Calculated properties

PBE run on TaW2 (space group Fmmm), (001) biaxial strain, ε = +0.75% finished: cell volume per atom = 16.8 Å3/atom
r²SCAN run on Hg2SnF6 (space group P-31m) (remark: doubtful) finished: orientationally averaged electronic relative permittivity εr,∞ = 5.223, long-wavelength index of refraction (isotropic average) = 2.285
PBEsol run on Hf2Ti2MoN5 (space group I4mm) finished: near-Fermi-level density of states (DOS, window half-width ≈ 0.2 eV) = 0.409 states/eV per atom
PBEsol run on LaAuAl3 (space group I4mm), pressurized to 3 GPa finished: cell length a = 4.292 Å, c lattice constant = 10.77 Å, calculated density = 6.982 g/cm3, average nearest-neighbor distance = 2.633 Å, shortest La nearest-neighbour distance = 3.193 Å, maximum first-shell La–neighbour separation r_max = 3.915 Å; vs experimental value: LaAuAl3 (I4mm) at ambient pressure: a = 4.366 Å (295 K)